- Ba3Ta2Se9 (P21/c): r²SCAN-L V/N 29.2 A^3/atom; vs observed: volume = 28.37 Å³/atom (273 K, diffraction)
- cooperite (platinum monosulfide): r2SCAN V/N 18.7 A^3/atom; vs observed: volume = 18.36 Å³/atom (diffraction)
- β-lead(IV) oxide: HSE06 V/N 13.9 A^3/atom; vs observed: volume = 13.88 Å³/atom (diffraction)
- CInTi$_{2}$ MAX phase: rev-vdW-DF2 V/N 14.9 A^3/atom
- vacancy-ordered double perovskite Cs2SnBr6 (Fm-3m): LAK V/N 36.2 A^3/atom
- phenacite-type zinc germanate: HSE06+D3 V/N 13.2 A^3/atom; vs observed: volume = 13.41 Å³/atom (diffraction)
- α-potassium hydrogen difluoride (No. 140): MS2 V/N 13.5 A^3/atom; vs observed: volume = 13.68 Å³/atom (diffraction)
- CrB-type NiPr: revPBE V/N 23.2 A^3/atom; vs observed: volume = 22.06 Å³/atom (diffraction)
- corundum-type Mg$_{4}$O$_{9}$Ta$_{2}$: MS2 V/N 10.7 A^3/atom; vs observed: volume = 10.82 Å³/atom (diffraction)
- caesium arsenide (No. 185): r²SCAN+D4 V/N 47.2 A^3/atom; vs observed: volume = 46.77 Å³/atom (293 K, diffraction)
- D019 yttrium trialuminide: r²SCAN+rVV10 V/N 19.5 A^3/atom
- V (Im-3m): PBEsol V/N 12.9 A^3/atom; vs observed: volume = 13.72 Å³/atom (diffraction)
- Co$_{2}$SiTi (No. 225): revPBE V/N 12.1 A^3/atom
- CeIn$_{3}$ (No. 221): r2SCAN V/N 26.0 A^3/atom; vs observed: volume = 25.80 Å³/atom (diffraction)
- Bi$_{3}$CsSe$_{5}$ (No. 62): RPBE V/N 36.4 A^3/atom; vs observed: volume = 32.86 Å³/atom (293 K, diffraction)
- filled skutterudite CeOs$_{4}$P$_{12}$: BEEF-vdW V/N 15.8 A^3/atom
- SiS2-type beryllium chloride: PET-MAD (a learned potential that was trained on r²SCAN), at its own relaxed structure and not DFT's V/N 23.1 A^3/atom; vs observed: volume = 22.58 Å³/atom (diffraction)
- Cd2SnO4 (Pbam): HSEsol V/N 12.3 A^3/atom; vs observed: volume = 12.51 Å³/atom (diffraction)
- tetragonal thallium monoselenide: PET-OMat (a learned potential that was trained on PBE), at its own relaxed structure and not DFT's V/N 30.4 A^3/atom; vs observed: volume = 28.02 Å³/atom (diffraction)
- palladium(II) selenide (No. 135): r²SCAN+rVV10 V/N 19.8 A^3/atom; vs observed: volume = 19.50 Å³/atom (153 K, diffraction)
- D022 TaPd3 (I4/mmm): OFR2 V/N 15.0 A^3/atom; vs observed: volume = 15.01 Å³/atom (diffraction)
- D023 hafnium trialuminide: OFR2 V/N 16.7 A^3/atom
- cubic barium fluoride (No. 225): HSE06+D3 V/N 19.4 A^3/atom; vs observed: volume = 19.86 Å³/atom (diffraction)
- aluminum nitride: r2SCAN V/N 10.4 A^3/atom; vs observed: volume = 10.43 Å³/atom (diffraction)